GaN/In0.0625Al0.8125Ga0.125N on GaN(10−10) by HSE06 + spin-orbit coupling => electron barrier from the first layer into the second 0.630 eV, computed first layer's gap 3.22 eV, computed second layer's gap 4.32 eV
α-Al (100) grown on monoclinic NdCuS₂ (011) by r2SCAN+rVV10 => shortest distance across 2.33 Å, interface dipole 0.252 eV
P-3m1 BaMg2Sb2(0001) on P-62m CaAgAs(10-10) by r2SCAN+rVV10 with HSE06 band edges => valence offset (film less substrate) -1.09 eV
Fm-3m Mg2Ge(110) on P212121 Ag2SiO3(011) by r2SCAN+rVV10 => work of separation 2.69 J/m², shortest distance across 1.97 Å, interface dipole 0.481 eV
Ge–Si₁₋ₓGeₓ (x = 0.53125) heterointerface, strained to Ge (110) by HSE06 + spin-orbit coupling => electron barrier from the first layer into the second -0.117 eV, hole barrier from the first layer into the second 0.298 eV, computed first layer's gap 0.716 eV, computed second layer's gap 0.897 eV
orthorhombic Ga₂GeO₅ (Pnnm) by r²SCAN => density 4.94 g/cm³, energy above competing phases 14 meV/atom, cohesive energy 4.94 eV/atom [experiment: density = 4.98 g/cm³]
rhombohedral NaYS₂ (101̄4) on top of cubic CaF₂ (110), fit 2 by r2SCAN+rVV10 with HSE06 band edges => valence offset (film less substrate) 4.30 eV, conduction offset (film less substrate) -2.01 eV
orthorhombic YF₃ (010) on top of cubic AlSb (110) by r2SCAN+rVV10 with HSE06 band edges => valence offset (film less substrate) -7.15 eV, conduction offset (film less substrate) 1.61 eV
B2 RuGa (Pm-3m) by r²SCAN => volume 13.5 Å³ per atom [experiment: volume = 13.64 Å³/atom (diffraction)]
fcc Cu (110) grown on tetragonal CdSnAs₂ (110), fit 3 by r2SCAN+rVV10 (remark: this method failed a lab check: work of separation) => work of separation 1.85 J/m²
a-NbO₁.₈₂N₀.₄₅/4H-SiC insulator-semiconductor interface by r2SCAN with hybrid band edges (remark: a learned potential made the glass; this method failed a lab check: barrier for electrons) => electron barrier -0.713 eV
β-BiF₃ (100) grown on rhombohedral Sb₂Te₂Se (0001) by r2SCAN+rVV10 => work of separation 0.351 J/m², shortest distance across 3.23 Å, interface dipole 0.333 eV
1L-WSeS/1L-MoTeSe by r2SCAN+rVV10 with HSE06 band edges => electron barrier from the lower sheet into the upper 0.167 eV
tetragonal ZnSiAs₂ (100) on top of layered perovskite Ca₃Ti₂O₇ (100), fit 2 by r2SCAN+rVV10 with HSE06 band edges => valence offset (film less substrate) 2.41 eV, conduction offset (film less substrate) 0.0681 eV
tetragonal AgInS₂ (110) grown on orthorhombic InI (111) by r2SCAN+rVV10 => work of separation 0.529 J/m², shortest distance across 2.87 Å, interface dipole 0.610 eV
GaP–AlP heterointerface, strained to In₀.₁₂₅Ga₀.₈₇₅P (001) by HSE06 + spin-orbit coupling => electron barrier from the first layer into the second -0.503 eV, hole barrier from the first layer into the second 0.636 eV, computed first layer's gap 2.07 eV, computed second layer's gap 2.20 eV [experiment: the interface of AlP with GaP (zincblende): valence band offset = 0.55 eV (GaP's edge is the higher)]